DFT results

## periclase (magnesium oxide)
HSE06 results
volume: 9.3 Å³ per atom
expt.: volume = 9.35 Å³/atom (300 K, diffraction)

## BaCsP in Pnma, orthorhombic, temperature: 300
Boltzmann equation in r2SCAN+rVV10 results
mean lattice thermal conductivity in r2SCAN with dispersion forces at 300 K: 1.22 W/(m K)
lattice thermal conductivity in its worst direction at 300 K by the Boltzmann equation in r2SCAN: 0.96 W/(m K)
ratio of the best direction's lattice thermal conductivity to the worst's at 300 K by the Boltzmann equation in r2SCAN: 1.55
mean width of the phonons, as a share of their frequency, at 300 K by the Boltzmann equation in r2SCAN: 2.01 %
share of the lattice thermal conductivity that is tunnelling between modes at 300 K by the Boltzmann equation in r2SCAN: 6.81 %

## NiFeB2 in P21/m, monoclinic
r2SCAN results
density: 7.15 g/cm³
energy above competing phases: 19 meV/atom
states at Fermi level: 0.42 per eV per atom

## InPF6 in Pa-3, cubic
r2SCAN+rVV10 results
energy of formation: -2.66 eV per atom

## TiV4Al2C3 in R-3m
r2SCAN results
volume: 11.5 Å³ per atom

## (001) Cd2SrSb2 surface in Pnma, orthorhombic
r2SCAN+rVV10 results
surface energy: 0.55 J/m²

## NbCo3Cs2S4 in C222, orthorhombic, wavelength: 633, thickness: 10
r2SCAN, for the best-conducting or the mean polarisation results
remark: above a zero of ε1 at 0.39 eV that is too damped to count
energy of the lowest plasmon for the best-conducting or the mean polarisation: 13.63 eV

## ScTi2W3C6 in R3m
r2SCAN results
energy of formation: -0.54 eV per atom

## ZnCu2Li6Ge3 in Imm2, orthorhombic
r2SCAN+rVV10, from the optical spectrum results
plasma energy of the free electrons: 5.84 eV

## ordered Cd0.75Zn0.25S in P63mc, hexagonal
G0W0 from r2SCAN (with r2SCAN's spin-orbit coupling added) results
computed least direct gap by G0W0 with spin-orbit coupling: 2.65 eV
computed excess of the least direct gap over the band gap by G0W0 with spin-orbit coupling: 0.00 eV

## Sn2GaGe2 in I-4, tetragonal
r2SCAN+rVV10, from the Fermi surface results
mean plasma frequency: 4.14 eV

## Ti2YLaO5S2 in I4mm, tetragonal
r2SCANh results
net moment: 0.00 μB per atom

## ordered ScGa0.5Al2.5 in I4/mmm, tetragonal
r2SCAN results
density: 3.61 g/cm³
energy above competing phases: 1 meV/atom
cohesive energy: 4.09 eV/atom
states at Fermi level: 0.29 per eV per atom

## VMg4O5 in I4/m, tetragonal
r2SCAN+U results
largest atomic moment: 2.20 μB
magnetisation: 0.00 T
lead of parallel spins over the best other order: -41 meV per magnetic atom

## Zr4ScC4O in I4/mmm, tetragonal
r2SCAN results
resistivity at 300 K of a square wire 8 nm wide in r2SCAN, with any correction for spin-orbit coupling: 37.5 μΩ cm
Drude lifetime of the electrons at 300 K in r2SCAN, with any correction for spin-orbit coupling: 17.0 fs
phonon-limited resistivity at 77 K by Ziman's formula in r2SCAN, with any correction for spin-orbit coupling: 1.15 μΩ cm
plasma energy in r2SCAN, with any correction for spin-orbit coupling: 3.75 eV
rise of the phonon-limited resistivity with temperature at 300 K: 0.496 % per K
ratio of the highest to the lowest resistivity by direction in r2SCAN, with any correction for spin-orbit coupling: 5.95

## ordered Sr2MgW0.6Mo0.4O6 in I4/m, tetragonal
r2SCAN results
density: 5.98 g/cm³
energy above competing phases: 0 meV/atom
cohesive energy: 5.91 eV/atom